C$_{8}$H$_{6}$F$_{4}$ (space group P$\bar{1}$) | r²SCAN+D4 | ΔH$_{f}$ -0.6 eV/atom
Co$_{2}$Ti$_{3}$O$_{8}$ (space group C2/m) | SevenNet-l3i5 (machine-learned potential) | VRH shear modulus G 42.83 GPa | Hill-averaged Young's modulus 116.0 GPa | Poisson's ratio (Voigt–Reuss–Hill average) 0.354 | longitudinal wave velocity of the polycrystalline aggregate 6.566 km/s | speed of sound (shear waves, polycrystal) 3.123 km/s | θ$_{D}$ from the mean sound velocity 465.7 K
Ca5Ga4Ge (space group P4/mmm) | r2SCAN meta-GGA | density 3.789 g/cm³ | average nearest-neighbor distance 3.127 Å | cell length a 3.641 Å | unit-cell parameter c 18.24 Å | Ge-site bond length averaged over the 14 nearest neighbours 3.380 Å
chalcopyrite ZnSnP2 (space group I-42d) | HSE06 hybrid DFT | onset of the high-absorption region (α ≥ 10/μm) 2.674 eV | R at 589 nm 29.38 % | n(589 nm) 3.362 | 589 nm extinction coefficient 0.131 | n(193 nm) 1.968 | 193 nm extinction coefficient 2.757
BiNbO$_{4}$ (space group P2/c) | DFT (PBEsol) | mean atomic volume 13 Å³/atom; vs expt.: BiNbO4 (P-1): volume 13.55 Å³/atom (diffraction)
β-CuCNS (space group R3m), -1% biaxial strain in the (10-10) plane | DFT (PBEsol) | strain energy E$_{s}$ 1.748 meV per atom | average in-plane stress (σ$_{xx}$ + σ$_{yy}$)/2 (tensile > 0) -1.457 GPa
LaInGa (space group P63/mmc), on the lattice of LaHgGa | MVS | density of electronic states g(E) within roughly 0.2 eV on either side of the Fermi level 0.424 states/eV per atom
In3Ga2As5 (space group P4/mmm) | HSE06 hybrid DFT (remark: doubtful: it includes the strain energy of another functional's geometry) | ΔH$_{f}$ 0.1 eV/atom